Compound  Space group  System  Functional  Remark  Result  observed
ZnTe  P6_422, no. 181  (0001) plane strained biaxially by +2.25%  PBEsol  without LO-TO splitting  ω_max(Γ) 197 cm-1  unstrained ZnTe (F-43m): highest zone-centre phonon = 176.8 cm⁻¹ (inelastic neutron scattering at room temperature)
Al7P3As2Sb2  R3m  -1.5% biaxial strain in the (0001) plane  PBEsol  -  E_strain 5.203 meV per atom; average in-plane stress (σxx + σyy)/2 (tensile > 0) -2.364 GPa  -
Zn2Hg2CdTe5  Imm2, no. 44  uniaxial strain ε = +2.25% along [100]  PBEsol  -  softest optical mode frequency at q = 0 (negative if unstable) 19.01 cm-1  -
ordered Ga0.625Al0.375N  Cm, no. 8  +2.4% biaxial strain in (001), no Poisson relaxation  PBE  -  hole eff. mass (directional harmonic avg.) 0.488 mₑ; E_strain 17.34 meV per atom; average in-plane stress (σxx + σyy)/2 (tensile > 0) 9.840 GPa  -
ordered AlSe0.25S0.75  P-3m1, no. 164  ordering with P-3m1 symmetry, 0% of pairs unlike  RPBE+D3  -  volume 22.8 A^3/atom  -
ZnBa  Pm-3m, no. 221  -  PBE  -  mass per unit volume 4.865 g/cm^3; ⟨dNN⟩ 3.555 Å; a-axis lattice constant 4.105 Å; average Ba-site bond length (8 nearest neighbors) 3.555 Å  a = 4.09 Å (CsCl type)
V2NiSr3O9  P-3m1, no. 164  -  PBE+U  -  max. atomic spin moment ms 1.780 Bohr magnetons  -
ordered AlP0.75As0.25  Amm2, no. 38  (001) plane strained biaxially by -3.6%  GFN1-xTB (tight binding)  -  E_strain 18.66 meV per atom; average in-plane stress (σxx + σyy)/2 (tensile > 0) -4.076 GPa  -
SnK2GeCl6  Pm, no. 6  -  PBEsol  -  electron effective mass 1.33 mₑ  -
AlGaIn4As6  Cm, no. 8  under an applied pressure of 2 GPa  MACE-MPA-0 (machine-learned potential)  -  volume 26.7 A^3/atom  -
NaMgP  P63mc  -  r2SCAN  -  theoretical band gap Eg 1.32 eV  -
FeCsS2  Immm, no. 71  +3% biaxial strain in (001), no Poisson relaxation  PBE  -  theoretical band gap Eg 0.77 eV  -